DFT results

compound & symmetry & system & observed & theory & remark & result \\
\hline
L12 VRh3 & - & Sb_Rh defect, substituted fraction x = 1/24 & - & HSE12s & - & density of states within about 0.4 eV of the Fermi level 0.455 states/eV per atom \\
stannite Cu2HgSnTe4 & - & P_Te defect, substituted fraction x = 1/16 & - & MACE-MPA-0 (machine-learned potential) & - & substitution energy 0.47 eV \\
orthorhombic VIr5 & Cmmm & (100)-oriented surface, 5.7 Å thick film & - & HSE06 hybrid DFT & - & work function 5.16 eV \\
Ti3VO8 & P2/m & S substituting for O (site 4 of 4), 1 in 32 & - & DFT (PBEsol) & - & substitution energy 4.07 eV \\
defect chalcopyrite cobalt thiogallate & - & In_Co defect, In doping level: 20% & - & HSE06 hybrid DFT & doubtful: the run may have ended in a false, metastable or unconverged electronic or spin state & calculated widest gap near the Fermi level 2.111 eV; calculated gap between filled and empty levels 0.625 eV; largest spin moment on one atom 2.401 μB \\
CrGa2Sb2 & Ibam & - & CrGa2Sb2 (orthorhombic Iba2): ordered moment 1.5 μB (ceramic, for Cr, SQUID magnetometry) & HSE06 hybrid DFT & - & density of states within about 0.2 eV of the Fermi level 0.099 states/eV per atom; spin polarisation near the Fermi level -21.73 %; largest spin moment on one atom 2.477 μB \\
orthorhombic La2RhPt3Si4 & C222 & Ca_La defect, substituted fraction x = 1/6 & - & DFT (PBEsol) & - & substitution energy 0.82 eV \\
epsilon-titanium monoxide & - & - & - & DFT-LDA & doubtful: the average over energy may be far from the value at the Fermi level itself, and can even change the other way & density of states within about 0.4 eV of the Fermi level 0.275 states/eV per atom \\
rhombohedral ScCr2AlS6 & R3 & Al_Cr⁰ defect (site 2 of 2), 30-atom supercell & - & r2SCAN meta-GGA & - & mean outward shift of the defect site's first shell of neighbours 0.001 Å; largest shift of a host atom 0.024 Å \\
tetragonal LaIrCoSi2 & I-4m2 & Si_Co⁰ defect, 25-atom supercell & - & optB86b-vdW & - & density of states within about 0.4 eV of the Fermi level 0.559 states/eV per atom \\
orthorhombic MgGeN2 & Pna21 & B substituting for Ge, 1 in 8 & MgGeN2 (Pna21): band gap 4.28 eV (film, optical transmittance) & rev-vdW-DF2 & - & calculated widest gap near the Fermi level 2.695 eV; calculated gap between filled and empty levels 0.017 eV \\
orthorhombic zirconium monogermanide & Pnma & (001)-oriented surface, 10.7 Å thick film & - & DFT (PBEsol) & - & work function 3.84 eV \\
monoclinic Mo3IrPt2 & P2/m & (100)-oriented surface, 4.9 Å thick film & - & r2SCAN meta-GGA & - & surface energy 2.38 J/m2 \\
hexagonal Zr6MnIn2 & P-62m & v_Zr⁰ defect (14-fold site), 27-atom supercell & - & r²SCAN+rVV10 & - & density of states within about 0.4 eV of the Fermi level 0.950 states/eV per atom \\
CsOsNO3 & Pnma & (010) surface, 7.3 Å film & - & r²SCAN+D3(BJ)-ATM & - & surface energy 0.19 J/m2 \\
rhombohedral TaNbC2 & R3m & v_C⁰ defect (site 1 of 2), 28-atom supercell & - & r²SCAN-L & - & density of states within about 0.4 eV of the Fermi level 0.259 states/eV per atom \\